## Ni3In (space group Pm-3m), +4.5% shear strain between [001] and [110]
OFR2 results
calculated energy band gap: 0.00 eV
experiment: unstrained Ni3In (P63/mmc): band gap = 0 eV (a metal, no gap)

## Ca3ZnO (space group Pm-3m), +2% biaxial strain in the (110) plane
HISS results
mean density of states in a window of roughly ±0.2 eV centred on EF: 0.406 states/eV per atom
E(ε) − E(0): 5.111 meV atom⁻¹
average in-plane stress (tensile positive): 1.928 GPa

## Cr2AuSe4 (space group Fd-3m), spins up-up-down-down
r2SCAN+SOC results
calculated energy band gap: 0.00 eV

## tetragonal Pt5Ni (space group #123), without spin polarization
hybrid DFT (HSE06) results
mean density of states in a window of roughly ±0.4 eV centred on EF: 1.118 states/eV per atom